Calculated properties

DFT (r2SCAN) run on CsCl-type NiAl, Ti dopant on a Ni site, site fraction 1/16 finished: density of states within about 0.4 eV of the Fermi level = 0.480 states/eV per atom, spin polarisation near the Fermi level = -5.15 %, net spin moment of the cell = 2.37 μB, largest spin moment on one atom = 1.022 μB
rev-vdW-DF2 run on antifluorite Li2O, Cd dopant on a Li site, site fraction 1/32 finished: net spin moment of the cell = 0.998 μB, largest spin moment on one atom = 0.184 μB
r2SCAN+SOC run on A15 V3Au, As dopant on an Au site, site fraction 1/8 finished: substitution energy = -1.80 eV
hybrid DFT (HSE06) run on MgHg4SeTe4 (Imm2), (100) surface, 4.6 Å film finished: ionization energy = 5.52 eV
DFT (r2SCAN) run on CaFeNiSi2 (#119), (100) facet, 5.8 Å slab finished: net moment = 0.45 μB/atom
r2SCAN+D3(BJ)+SOC run on HgBi2 (#164), (10-10) facet, 7.8 Å slab (remark: doubtful) finished: density of states within about 0.2 eV of the Fermi level = 0.477 states/eV per atom
DFT (PBEsol) run on LaRh2NiGa4 (#166) finished: elastic constant C33 = 152.7 GPa, elastic constant C44 = 51.50 GPa, Poisson's ratio (Hill average) = 0.326, longitudinal speed of sound in a polycrystal = 4.622 km/s, transverse speed of sound in a polycrystal = 2.346 km/s, elastic Debye temperature = 307.1 K
DFT (r2SCAN) run on NbWMo2 (#225), neutral antisite Mo on the W sublattice, supercell of 32 atoms finished: mean outward shift of the defect site's first shell of neighbours = -0.001 Å, largest shift of a host atom = 0.002 Å
hybrid DFT (HSE06) run on Ta3B4 (#71) finished: volume = 10.3 Å³/atom; vs experiment: volume = 10.30 Å³/atom (diffraction)
DFT-LDA run on SnZrS3 (#62), (010) facet, 7.4 Å slab (remark: doubtful: it includes the strain energy of another functional's geometry) finished: surface energy = 0.63 J/m2
DFT (PBEsol) run on Ca2Ru3O8 (#1), Ir dopant on a Ru site (site 2 of 3), site fraction 1/6 (remark: doubtful) finished: substitution energy = 0.78 eV
PET-OMAD-S (machine-learned potential) run on Zr4RuRh (P4/mmm) finished: shear modulus (Hill average) = 57.43 GPa, Young's modulus (Hill average) = 150.4 GPa, elastic constant C11 = 225.6 GPa, elastic constant C12 = 103.2 GPa, elastic constant C13 = 88.01 GPa, elastic constant C33 = 185.1 GPa
DFT (r2SCAN) run on YIrGe (Pnma), (010) surface, 4.3 Å film finished: mean distance to the nearest neighbour = 2.562 Å, distance between the film's outermost nuclei = 2.554 Å, shortest distance between two atoms = 2.462 Å
DFT (r2SCAN) run on La9In3C2 (#164), neutral vacant La site (14-fold site), 28 atoms per supercell, pure elements as reference finished: defect formation energy = 2.11 eV
hybrid DFT (HSE06) run on ordered Sc2In0.5Ga0.5N (#187), (11-20) facet, 4.8 Å slab (remark: doubtful: it includes the strain energy of another functional's geometry) finished: surface energy = 1.54 J/m2
DFT (PBEsol) run on Mn3Fe4 (#12) finished: volume = 10.7 Å³/atom